Simulation summary

In6PAs4Sb (P3m1), +1.2% uniaxial strain along [0001]; PBE; volume: 30.3 Å³/atom
Sc$_{2}$PCl$_{3}$ (P4/mmm); MACE-MPA-0 (machine-learned potential); volume: 23.3 Å³/atom
CdSO4 (F-43m), at 1.5 GPa; PBEsol; volume: 23.3 Å³/atom [measured: CdSO4 (Pmn21) at ambient pressure: volume 12.12 Å³/atom (diffraction)]
YTaO$_{4}$ (yttrium tantalum oxide) (P$\bar{4}$m2); PBEsol; volume: 11.2 Å³/atom [measured: YTaO4 (P2/c): volume 12.25 Å³/atom (diffraction)]
Ba$_{3}$TaTi$_{2}$O$_{9}$ (barium tantalum titanium oxide) (P4/mmm), -1% uniaxial strain parallel to [110]; MACE-MPA-0 (machine-learned potential); volume: 13.6 Å³/atom
GaAlSb2 (P3m1); PBEsol; volume: 28.9 Å³/atom
Mo3ReS6Se2 (No. 156), (0001)-plane biaxial strain: +4.5%; GFN1-xTB (tight binding) (remark: doubtful: it relaxed to a cell whose proportions differ from the given one's by over 8%); volume: 19.6 Å³/atom
Mg$_{6}$ZnS$_{7}$ (magnesium zinc sulfide) (R$\bar{3}$m); MACE-MPA-0 (machine-learned potential); volume: 17.6 Å³/atom
CsLuMn2O6 (P-6m2), at 3 GPa; MACE-MPA-0 (machine-learned potential); volume: 12.3 Å³/atom
Ti$_{3}$MoSi$_{3}$Ge (Pmm2); PBEsol; volume: 14.5 Å³/atom
Cu2H2OS (Pm), +1.6% biaxial strain in the (001) plane; PBE; volume: 11.9 Å³/atom
GaAl6P7 (R3m), +2% uniaxial strain along [1-100]; PBEsol; volume: 20.6 Å³/atom
ZrSi3O8 (Cmmm); LDA; volume: 8.8 Å³/atom
RuSe$_{2}$ (ruthenium selenide) (Pa$\bar{3}$); r²SCAN+D3(BJ)-ATM; volume: 17.6 Å³/atom [measured: volume 17.42 Å³/atom (diffraction)]
GaAlNAs (Pmm2); PBE+D3(BJ); volume: 16.2 Å³/atom
CuSe (copper selenide) (P4$_{2}$/mmc); PBEsol; volume: 20.4 Å³/atom [measured: CuSe (P63/mmc): volume 19.31 Å³/atom (diffraction)]
HfTi$_{2}$MoN$_{4}$ (hafnium titanium molybdenum nitride) (P3m1); PBEsol; volume: 9.9 Å³/atom
Co$_{3}$Sn$_{3}$Si (cobalt tin silicide) (Cm); r2SCAN; volume: 16.6 Å³/atom
Sc2InN3 (P-3m1); PET-MAD-S 1.6 (machine-learned potential); volume: 11.7 Å³/atom
CuZnO$_{2}$ (copper zinc oxide) (P3m1); PBEsol; volume: 11.4 Å³/atom
RbScO2 (P63/mmc); r2SCAN; volume: 14.6 Å³/atom [measured: volume 14.63 Å³/atom (diffraction)]
phenacite-type Ge$_{3}$N$_{4}$; PBE; volume: 12.9 Å³/atom
Ge$_{5}$C$_{7}$ (P3m1), at 1 gigapascals; rVV10; volume: 11.8 Å³/atom
WC (tungsten carbide) (P6$_{3}$mc), (0001) biaxial strain, ε = +1.2%; LDA; volume: 11.7 Å³/atom [measured: unstrained WC (P-6m2): volume 10.38 Å³/atom (diffraction)]
As2S2Te (I41md); MACE-MPA-0 (machine-learned potential); volume: 28.7 Å³/atom
Pt$_{4}$GeSi$_{3}$ (R3m); r2SCAN; volume: 15.2 Å³/atom
GeSi5N8 (F-43m); PBEsol; volume: 8.5 Å³/atom
Mg-Ag-Cd compound Mg$_{2}$AgCd (Fm$\bar{3}$m), at 8 gigapascals; r2SCAN; volume: 17.3 Å³/atom
beta-MoGe2 (I4/mmm), +1% biaxial strain in the (001) plane; PET-OMat-S (machine-learned potential); volume: 15.6 Å³/atom [measured: unstrained MoGe2 (Pnma): volume 15.65 Å³/atom (diffraction)]
HgPbSe$_{2}$ (mercury lead selenide) (P3m1); RPBE; volume: 37.3 Å³/atom
LaSi$_{2}$TaO$_{8}$ (I$\bar{4}$m2); PBE; volume: 12.1 Å³/atom
HfNb$_{7}$C$_{2}$N$_{6}$ (Pmm2), at 5 gigapascals; revTPSS; volume: 11.0 Å³/atom